According to HSE06, a neutral selenium monovacancy (next to 3 Cd and 1 Zn) in Zn2CdSe3 (space group P3m1) (periodic cell with 24 atoms) has a calculated max. energy gap near EF of 1.893 eV and a calculated HOMO-LUMO gap of 1.893 eV. According to HSE06@PBE, a tantalum dopant on a niobium site in bismuth orthoniobate (space group P2/c) (sublattice concentration 1/4) has a calculated max. energy gap near EF of 3.735 eV and a calculated HOMO-LUMO gap of 3.735 eV. When undoped BiNbO4 (phase not stated) is measured, the band gap is 2.6 eV. At the r²SCAN level, a neutral Zn-on-Mg antisite (site 3 of 3) in Mg2ZnO3 (space group P2/m) (48-atom cell) shows a calculated max. energy gap near EF of 3.083 eV and a calculated HOMO-LUMO gap of 3.083 eV. At the HSEsol level, antimony selenide iodide (space group P21/c) shows a calculated max. energy gap near EF of 1.881 eV and a calculated HOMO-LUMO gap of 1.881 eV. Measurements on SbSeI (Pnma) find a band gap of 1.66 eV. According to PBE0@PBE, a neutral germanium-on-silicon antisite (site 2 of 4) in ordered Ge0.125Si0.875 (space group P-4m2) (-3% biaxial strain in the (001) plane, 32-atom supercell) has a calculated max. energy gap near EF of 1.383 eV and a calculated HOMO-LUMO gap of 1.383 eV. At the HSE06 level, a two-dimensional (2D) nanosheet of ordered GeS0.5Se0.5 shows a calculated max. energy gap near EF of 1.859 eV and a calculated HOMO-LUMO gap of 1.859 eV. At the rVV10 level, a neutral tellurium monovacancy (3-fold site) in GeBi2Te4 (space group R-3m) (periodic cell with 28 atoms) shows a calculated max. energy gap near EF of 0.406 eV and a calculated HOMO-LUMO gap of 0.406 eV. In the lab, undoped GeBi2Te4 (R-3m) shows a band gap of 0.18 eV. At the PBE level, a carbon dopant on a nitrogen site (site 3 of 3) in Al5GaN3P3 (space group Cm) (sublattice concentration 1/9) shows a calculated max. energy gap near EF of 0.282 eV and a calculated HOMO-LUMO gap of 0.000 eV.